First-principles data

## CuAlO2 [P4mm]
MACE-MPA-0 (machine-learned potential) results
remark: without LO-TO splitting
top optical phonon: 718 cm-1
experiment: CuAlO2 (delafossite, R-3m): highest zone-centre phonon = 767 cm⁻¹ (powder, Raman spectroscopy)

## MoSb2 [No. 58]
GGA-PBEsol results
lattice constant a: 6.290 Å
lattice constant b: 6.869 Å
lattice constant c: 3.168 Å
density: 8.238 g/cm³
mean distance to the nearest neighbour: 2.692 Å
shortest distance from Sb to its first shell of neighbours: 2.692 Å

## ordered Ga0.125Al0.875P [No. 6], +2% uniaxial strain along [010]
r²SCAN results
mean electron mass: 0.32 m_e

## W6TaTi [No. 47]
r²SCAN results
density of states within about 0.2 eV of the Fermi level: 0.505 states/eV per atom

## NbTaLi2O6 [No. 5], -2% uniaxial strain along [010]
GGA-PBEsol results
remark: doubtful
hole mass (harmonic mean over directions): 1.481 m_e

## NiPtFe2 [No. 47]
SevenNet-0 (machine-learned potential) results
volume: 12.3 Å³/atom

## elemental silver
PW91 results
remark: doubtful
density of states within about 0.2 eV of the Fermi level: 0.269 states/eV per atom

## ordered Ge0.3Si0.7 [No. 160]
PET-MAD-S 1.6 (machine-learned potential) results
energy of formation: 0.01 eV/atom